{"compound": "BaCaAg4", "space_group": "P6/mmm", "system": "(11-24) surface", "method": "r²SCAN", "surface energy [J/m^2]": 0.7}
{"compound": "TlPb4LaSe6", "space_group": "I4_1/amd, tetragonal", "system": "temperature: 600, bands: hse06, carriers: holes, doping: 19", "method": "AMSET without the carriers' screening of phonons (r²SCAN's bands fitted to HSE06's, with spin-orbit coupling)", "p-type carrier mobility at 600 K computed with AMSET [cm²/(V s)]": 12, "hole mobility μ_h at 600 K along the second-highest-mobility axis (AMSET) [cm²/(V s)]": 18, "Fröhlich scattering fraction for holes in the impurity-free crystal at 600 K [%]": 96, "inverse hole lifetime due to polar phonons in the impurity-free crystal at 600 K [per ps]": 264.0, "μ_h (p = 10¹⁹ cm⁻³, 600 K, AMSET) [cm²/(V s)]": 12, "AMSET-predicted p-type electrical conductivity at a carrier density of 10¹⁹ cm⁻³ and T = 600 K [S/cm]": 23}
{"compound": "LiHf2N3", "space_group": "Immm, orthorhombic", "method": "r²SCAN", "bulk elastic modulus [GPa]": 200}
{"compound": "LiThAgAsP", "space_group": "P3m1, trigonal", "system": "NM calculation", "method": "HSEsol", "V/N [Å^3/atom]": 21}
{"compound": "TiTaReOs", "space_group": "R-3m, rhombohedral", "method": "r²SCAN", "calculated density [g/cc]": 16.27, "energy above the convex hull of competing phases [meV/atom]": 29, "atomisation energy per atom [eV atom⁻¹]": 7.63, "DOS(E_F) [per eV per atom]": 0.18}
{"compound": "Rb2PbCdBr4Cl2", "space_group": "P2_1/c, monoclinic", "method": "r²SCAN+rVV10", "calculated density [g/cc]": 4.47, "energy above the convex hull of competing phases [meV/atom]": 21, "atomisation energy per atom [eV atom⁻¹]": 3.03}
{"compound": "ZnGeTeO6", "space_group": "P312, trigonal", "method": "r²SCAN", "r2SCAN-calculated ε_inf": 4.03}
{"compound": "Cs2MgSnTe4", "space_group": "I-42m, tetragonal", "method": "r²SCAN+rVV10", "calculated density [g/cc]": 4.93, "energy above the convex hull of competing phases [meV/atom]": -18, "atomisation energy per atom [eV atom⁻¹]": 3.06}
{"compound": "Sc2B2Se(11-23)", "space_group": "P-6m2, hexagonal", "method": "r²SCAN", "surface energy [J/m^2]": 1.4}
{"compound": "InAsS4", "space_group": "I-4", "method": "r²SCAN+rVV10", "V/N [Å^3/atom]": 25}
{"compound": "BaNd2CuO5", "space_group": "Pnma, orthorhombic", "system": "temperature: 300", "method": "HSE", "four-phonon scattering rate normalized to the total rate for heat-carrying phonons at 300 K (BTE at the HSE06 level) [%]": 14.5, "MFP below which phonons contribute 50% of κ_lat at 300 K (HSE06, BTE) [nm]": 16.2}
{"compound": "BaMn2Te5", "space_group": "P4/nmm, tetragonal", "method": "r²SCAN+rVV10", "V/N [Å^3/atom]": 34}
{"compound": "SrSc2Se4", "space_group": "P2/m, monoclinic", "method": "r²SCAN+rVV10", "computed energy band gap [eV]": 1.1}
{"compound": "YSc2P2S", "space_group": "Immm", "system": "(130) surface", "method": "GGA-PBEsol", "surface energy [J/m^2]": 0.8}
{"compound": "Al4GeSiTe2", "space_group": "I-42m, tetragonal", "system": "wavelength: 193", "method": "HSE06 with independent particles, at long wavelengths", "long-wavelength refractive index (HSE06-IPA)": 3.03, "Δn(ω→0) (IPA on HSE06 bands)": 0.034}
{"compound": "BaSi7P10", "space_group": "P1, triclinic", "method": "r²SCAN", "electron DOS mass [m_e]": 0.52, "hole density-of-states effective mass [m_e]": 2.48, "smallest vertical gap to the next band up among states near the conduction band edge [eV]": 0.30, "effective electron mass m_n* in the direction of lowest mass [m_e]": 0.23, "largest principal value of the conduction-band effective mass tensor [m_e]": 1.24, "absolute CBM offset between spin channels [eV]": 0.00}
{"compound": "SrV10O15", "space_group": "Cmce", "method": "derived from displacements and Berry phases for the dielectric response (r²SCAN+U)", "average frequency of the IR-active modes [cm^-1]": 66}
{"compound": "Ni2MnS3", "space_group": "P6_3/mmc, hexagonal", "system": "gap: G0W0, wavelength: 193, period: 100, width: 30, height: 150", "method": "Meep, on r²SCAN with the gap of VASP's G0W0 from r²SCAN", "wire-grid extinction ratio (ER) at λ = 193 nm [dB]": 34.3, "WGP transmittance at 193 nm [%]": 25}
{"compound": "CuInCr4S8", "space_group": "F-43m", "method": "r²SCAN", "V/N [Å^3/atom]": 18}
{"compound": "ScCuBe4(201)", "space_group": "Cmmm, orthorhombic", "method": "GGA-PBEsol", "work function [eV]": 4.3}
{"compound": "La7Mo7O30", "space_group": "R-3", "system": "temperature: 300", "method": "Boltzmann equation in r²SCAN+U", "r2SCAN+U BTE mode-averaged phonon linewidth normalized by frequency at 300 K [%]": 2.49, "off-diagonal share of the phonon thermal conductivity at 300 K in an r2SCAN+U BTE calculation [%]": 22.61}
{"compound": "ZrSnO3", "space_group": "R3m", "system": "(11-20) surface", "method": "r²SCAN", "surface energy [J/m^2]": 0.9}
{"compound": "Ti3Mo4C7", "space_group": "P3m1", "system": "(01-11) surface", "method": "r²SCAN", "surface energy [J/m^2]": 3.1}
{"compound": "Zr3Sn", "space_group": "Pm-3m", "method": "r²SCAN+rVV10", "net magnetic moment μ [Bohr magnetons per atom]": 0.0}
{"compound": "ZnGaSbTe", "space_group": "R3m, rhombohedral", "method": "HSE", "computed energy band gap [eV]": 1.2}
{"compound": "Sc2NiS", "space_group": "Cmcm", "method": "r²SCAN", "V/N [Å^3/atom]": 17}
{"compound": "Zr3Ni2AlN", "space_group": "Fd-3m", "method": "r²SCAN", "shear modulus μ [GPa]": 96, "Young modulus [GPa]": 242}
{"compound": "LiNbTeSe", "space_group": "P6_3mc, hexagonal", "method": "HSE", "computed minimum direct band gap [eV]": 1.44}
{"compound": "TlGeTe2(201)", "space_group": "P-42_1m, tetragonal", "method": "r²SCAN+rVV10", "surface energy [J/m^2]": 0.2}
{"compound": "GaAl3O6", "space_group": "R3, rhombohedral", "observed": "GaAl3O6 (alloy, R-3c): band gap 7.88 eV (film, XPS energy-loss onset)", "method": "HSE", "computed minimum direct band gap [eV]": 6.90, "computed band gap with SOC [eV]": 6.81}
{"compound": "MgMoO4", "space_group": "R-3c, rhombohedral", "method": "r²SCAN", "bulk elastic modulus [GPa]": 85}
{"compound": "Ti7SiO16", "space_group": "R-3, rhombohedral", "method": "r²SCANh", "calculated density [g/cc]": 4.67, "energy above the convex hull of competing phases [meV/atom]": 276}